Simulation summary

compound & space group & case & measured & theory & remark & result \\
\hline
MoGeSi & P4/mmm & Pb-for-Mo substitution (next to 8 Ge and 2 Si), substitution level 1/8 & - & SG4 & - & density of states N(E) averaged over approximately E$_{F}$ ± 0.4 eV 0.351 states/eV per atom \\
TaMnGe (tantalum manganese germanide) & P$\bar{6}$2m & (10$\bar{1}$0)-oriented surface, 22.2 Å thick film & - & HSE12s & - & theoretical energy band gap 0.00 eV \\
YPdAl & Pnma & - & - & AM05 & - & density of states N(E) averaged over approximately E$_{F}$ ± 0.4 eV 0.531 states/eV per atom \\
intermetallic PdAu$_{2}$Zn$_{6}$ & C2/m & (100)-oriented surface, 8.3 Å thick film & - & DFT (PBEsol) & - & work function Φ 4.32 eV \\
intermetallic TiTa$_{4}$Mo$_{5}$ & P4/mmm & (110)-oriented surface, 6.8 Å thick film & - & HSE06 hybrid DFT & doubtful: it includes the strain energy of another functional's geometry & surface formation energy 2.90 J/m2 \\
Hf4ZrCo5 & P4/mmm & (110) surface, 6.6 Å film & - & r2SCAN meta-GGA & - & spin polarization near the Fermi level -18.68 %; largest local spin magnetic moment μ$_{spin}$ 1.399 μ_B \\
intermetallic Pt$_{4}$Pd$_{4}$Bi & I4/mmm & - & - & HSE06 hybrid DFT & - & theoretical energy band gap 0.00 eV \\
Cd$_{2}$OS & Cm & (010)-oriented surface, 5.8 Å thick film & - & DFT (PBEsol) & - & ionisation energy 5.76 eV \\
Ru$_{3}$Ge$_{7}$ (ruthenium germanide) & Im$\bar{3}$m & neutral vacant Ge site (7-fold site), Ge-rich case, periodic cell with 40 atoms & - & r2SCAN meta-GGA & - & energy of formation 1.97 eV \\
Sn5Ge5Si2 & P3m1 & C substituting for Ge (site 1 of 5), 1 in 15 & - & mBEEF & doubtful: it includes the strain energy of another functional's geometry & substitution energy E$_{sub}$ 1.97 eV \\
SrMgH$_{4}$ (strontium magnesium hydride) & Cmc2$_{1}$ & K-for-Sr substitution, 12.5% K substitution & - & optB88-vdW & - & theoretical largest spacing between adjacent energy levels near the Fermi level 3.104 eV; theoretical highest occupied to lowest unoccupied eigenvalue gap 0.000 eV \\
full-Heusler MgPd$_{2}$Sb & - & (110)-oriented surface, 9.1 Å thick film & - & HSE06 hybrid DFT & - & theoretical energy band gap 0.00 eV \\
Ga$_{4}$P$_{3}$As & P222$_{1}$ & Ge-for-As substitution, substitution level 1/4 & - & r2SCAN meta-GGA & - & substitution energy E$_{sub}$ 1.57 eV \\
intermetallic Rh$_{3}$Cu$_{5}$ & R$\bar{3}$m & - & - & r2SCAN+D3(BJ)-ATM & - & density of states N(E) averaged over approximately E$_{F}$ ± 0.4 eV 0.871 states/eV per atom \\
BiO2 & P-1 & - & BiO2 (C2/c): band gap = 2.0 eV (powder) & r2SCAN meta-GGA & - & theoretical largest spacing between adjacent energy levels near the Fermi level 1.643 eV; theoretical highest occupied to lowest unoccupied eigenvalue gap 1.643 eV \\
Li$_{2}$H$_{4}$O$_{2}$BrI & Pmm2 & - & - & HSE06 hybrid DFT & - & a 4.232 Å; b 6.210 Å; c 5.450 Å \\
intermetallic Ti$_{6}$VCrMn$_{8}$ & I4/mmm & - & - & DFT (PBEsol) & - & B$_{0}$ 217 GPa \\
MnAlB & C2/m & - & - & DFT (PBEsol) & without LO-TO splitting & highest Γ-point phonon frequency 964 cm-1 \\
Ba$_{2}$HoTaO$_{6}$ (barium holmium tantalate) & Fm$\bar{3}$m & vanadium-for-Ta substitution, substitution level 1/4 & - & PBEsol0 & - & net spin magnetisation per cell 16 μ_B; largest local spin magnetic moment μ$_{spin}$ 3.946 μ_B \\
WO$_{3}$ (tungsten trioxide) & P2$_{1}$2$_{1}$2$_{1}$ & S-for-O substitution (site 3 of 3), substitution level 1/24 & - & HSE06 hybrid DFT & - & substitution energy E$_{sub}$ 3.71 eV \\
intermetallic VGa$_{2}$Al$_{8}$ & P$\bar{1}$ & (001)-oriented surface, 20.8 Å thick film & - & DFT (PBEsol) & - & work function Φ 4.34 eV \\
CV$_{2}$ & P$\bar{3}$m1 & Ge-for-C substitution, substitution level 1/9 & - & optPBE-vdW & doubtful: it includes the strain energy of another functional's geometry & substitution energy E$_{sub}$ 4.51 eV \\
intermetallic Ti$_{7}$Co$_{3}$ & P6$_{3}$mc & neutral Ti self-interstitial, periodic cell with 40 atoms & - & r2SCAN meta-GGA & - & largest displacement of a host atom 0.429 Å \\
scheelite SrWO4 & I41/a & Ir substituting for W, 1 in 4 & - & HSE06 hybrid DFT & doubtful & theoretical largest spacing between adjacent energy levels near the Fermi level 1.770 eV \\
MnPt$_{2}$Se$_{6}$ (manganese platinum selenide) & - & freestanding sheet & - & DFT (PBEsol) & - & CBM depth below vacuum 4.91 eV \\
Sc2Au4ZnGa & R-3m & (10-10) surface, 6.6 Å film & - & HSE06 hybrid DFT & - & theoretical energy band gap 0.00 eV \\
BaMgS$_{2}$ (barium magnesium sulfide) & Pmmn & - & - & r2SCAN meta-GGA & - & formation enthalpy -2.05 eV atom⁻¹ \\
intermetallic Hf$_{2}$RhZn & - & film with its surfaces parallel to the (110) planes, film thickness ~9 Å & - & HSEsol & - & theoretical energy band gap 0.00 eV \\
HfTi$_{3}$Mo$_{4}$N$_{4}$ (hafnium titanium molybdenum nitride) & I4mm & - & - & DFT (PBEsol) & - & average volume per atom 12.0 Å³ per atom \\
In$_{2}$SbTe & P4/mmm & (110)-oriented surface, 9.1 Å thick film & - & r2SCAN meta-GGA & - & theoretical energy band gap 0.00 eV \\
intermetallic Sr$_{2}$AgZn$_{4}$Ga$_{3}$ & P$\bar{4}$m2 & neutral Zn self-interstitial, vs. pure elements, 30 atoms/cell & - & GAM & doubtful: it includes the strain energy of another functional's geometry & energy of formation 2.21 eV \\
GeSi$_{11}$ & C222 & Sn-for-Ge substitution, substitution level 1/4 & - & optB88-vdW & doubtful: it includes the strain energy of another functional's geometry & substitution energy E$_{sub}$ 0.60 eV \\